## La₂NBr₂F (010) surface in Ibam, #72
r²SCAN+rVV10 results
surface energy γ: 0.27 J/m^2

## Tl₄AuDy₅ (215) surface in P4/mmm, #123
DFT-r2SCAN results
work function: 3.37 eV

## MoPd7 in I4/mmm
DFT-r2SCAN results
formation energy: -0.06 eV per atom

## Ga₂In₆PtO₈ (111) surface in Fm3̄m, #225
DFT-r2SCAN results
ionization potential (IP): 5.42 eV

## Mg3ZnS4 in P-43m
a calculation of effective masses (r²SCAN on HSE06's structure, without spin-orbit coupling) results
electron density-of-states effective mass: 0.27 m₀
m*_DOS,h: 4.58 m₀
mean hole effective mass m_h*: 1.37 m₀
minimum energy separation to the next conduction band for states near the CBM: 0.56 eV
m*_e along the lightest axis: 0.27 m₀
heaviest principal electron mass: 0.27 m₀

## PtMgO₃ in R3̄, #148
DFT-r2SCAN results
atomic volume: 10.8 A^3/atom

## luzonite-type In3GaAs4 in P-43m
Meep, on r²SCAN with the gap of HSE06 results
wire-grid polarisation extinction ratio for 193 nm light: 19.8 dB
wire-grid transmittance T at λ = 193 nm: 34 %

## Hf3ZrN4 in R-3m
DFT-r2SCAN results
spin polarization P of the electric current (P < 0 for minority spin): 0.00 %
smallest principal value of the plasma frequency tensor: 7.62 eV
ω_p (maximum over directions): 8.18 eV
ρ_0λ: 7.9 10⁻¹⁶ Ω m²
minimum ρλ over the transport axes: 7.6 10⁻¹⁶ Ω m²
resistivity × electron MFP, worst axis: 8.6 10⁻¹⁶ Ω m²

## Mo₂MgLa₄O₁₂ in C2/m, #12
DFT-r2SCAN results
formation energy: -3.07 eV per atom

## RhNiLa₂O₆ (101̄) surface in P2₁/c, #14
DFT-r2SCAN results
surface energy γ: 1.37 J/m^2

## AgHf₂ in I4/mmm, #139
the Boltzmann equation for a metal (on r²SCAN's electron-phonon coupling, with PBEsol's spin-orbit correction) results
electron mean free path λ at 300 K (r2SCAN, with any SOC correction): 12.0 nm
phonon contribution to the electrical resistivity at 300 K at the r2SCAN level, with any spin-orbit coupling (SOC) correction included: 19.89 μΩ cm
line resistivity at 8 nm linewidth and 300 K (square cross-section, r2SCAN with any spin-orbit coupling correction): 44.0 μΩ cm
τ_Drude (300 K, r2SCAN, SOC-corrected where applicable): 20.0 fs
ρ_max/ρ_min over crystal directions: 1.12
phonon-limited resistivity along the most conductive direction at 300 K: 19.16 μΩ cm

## CuNbTe2 in P21/m
rev-vdW-DF2 results
density: 7.64 g/cm³
E_hull (compound itself excluded from the hull): 26 meV/atom
D(E_F): 0.35 per eV per atom

## B4C in Cm
DFT-r2SCAN results
calculated VBM–CBM gap: 3.24 eV
experiment: B4C (icosahedral, R-3m): band gap 2.0 eV

## Co₁₀Sr₁₂O₂₇ in P1, #1
r²SCAN+U with the gap of HSE06, with independent particles results
film extinction coefficient at 365 nm: 0.21
index of refraction of the film at 365 nm: 2.36

## Mg2InSbN4 in Pc
DFT-r2SCAN results
atomic volume: 14.0 A^3/atom

## InSc (100) surface in P4/mmm, #123
DFT-r2SCAN results
surface energy γ: 1.29 J/m^2

## chalcopyrite copper aluminum diselenide
r²SCAN+rVV10 results
lattice contribution to the thermal conductivity at 300 K, maximized over direction (Boltzmann equation, r2SCAN functional): 6.37 W m-1 K-1

## Ti₃Sr₂O₈ in Cmmm, #65
DFT-HSE06 results
remark: without LO-TO splitting
highest-frequency Γ mode without LO–TO splitting: 779 cm⁻¹

## Zn₃Au₃Ag₂ in P4mm, #99
DFT-r2SCAN results
density: 12.97 g/cm³
E_hull (compound itself excluded from the hull): 30 meV/atom
cohesive energy E_c: 2.71 eV per atom
D(E_F): 0.25 per eV per atom

## ordered In₀.₇₅Al₀.₂₅P in P4̄3m, #215
DFT-HSE06 results
calculated lowest direct bandgap: 2.02 eV
density: 4.24 g/cm³
E_hull (compound itself excluded from the hull): 11 meV/atom
experiment: In0.75Al0.25P (alloy, P63mc): band gap 2.05 eV (nanostructure, 300 K, cathodoluminescence)

## tin triphosphide in R3̄m, #166
r²SCAN+rVV10 results
atomic volume: 20.9 A^3/atom
experiment: volume 20.65 Å³/atom (diffraction)

## Y5Ti3N8 in R-3m
DFT-r2SCAN results
bulk modulus: 204 GPa

## Fe2Co4GaSi in P4/mmm, (100) surface
DFT-r2SCAN results
surface energy γ: 2.37 J/m^2

## Be₃Co₄B in P4/mmm, #123
DFT-PBEsol results
remark: the magnetic order is undecided
largest atomic magnetic moment: 0.32 μ_B
magnetisation μ_0M: 0.12 T
Fermi-level spin polarization magnitude: 43 %
energy gain of the FM state over the most stable alternative spin configuration: 1 meV per magnetic atom

## CsCl-type MgSc
DFT-r2SCAN results
bulk modulus: 52 GPa

## B20 NiSi in P213
phonons alone in r²SCAN, at 300 K results
electron mean free path λ at 300 K (r2SCAN, with any SOC correction): 6.8 nm
phonon contribution to the electrical resistivity at 300 K at the r2SCAN level, with any spin-orbit coupling (SOC) correction included: 35.52 μΩ cm

## cobalt niobate in P4₂/mnm, #136
DFT-HSE06 results
calculated lowest direct bandgap: 3.10 eV

## Mg₂Ge₃O₈ in C2/m, #12
r²SCAN with the gap of HSE06, with independent particles results
largest principal refractive index at 532 nm: 1.82

## Ni₂CoP₂O₈ in P2₁, #4
r²SCAN+U results
remark: without LO-TO splitting
highest-frequency Γ mode without LO–TO splitting: 1136 cm⁻¹

## Cd2SnGeN4 in Pmn21
DFT-r2SCAN results
lattice contribution to the thermal conductivity at 300 K, maximized over direction (Boltzmann equation, r2SCAN functional): 26.88 W m-1 K-1

## Nd₃Ba₂Te₆ in C2/m, #12
r²SCAN+rVV10 results
remark: 4f moments left out
magnetic moment: 0.00 μB per atom

## Gd2Co7B3 in P6/mmm
DFT-r2SCAN results
density: 9.04 g/cm³
E_hull (compound itself excluded from the hull): 38 meV/atom
cohesive energy E_c: 5.26 eV per atom
D(E_F): 0.47 per eV per atom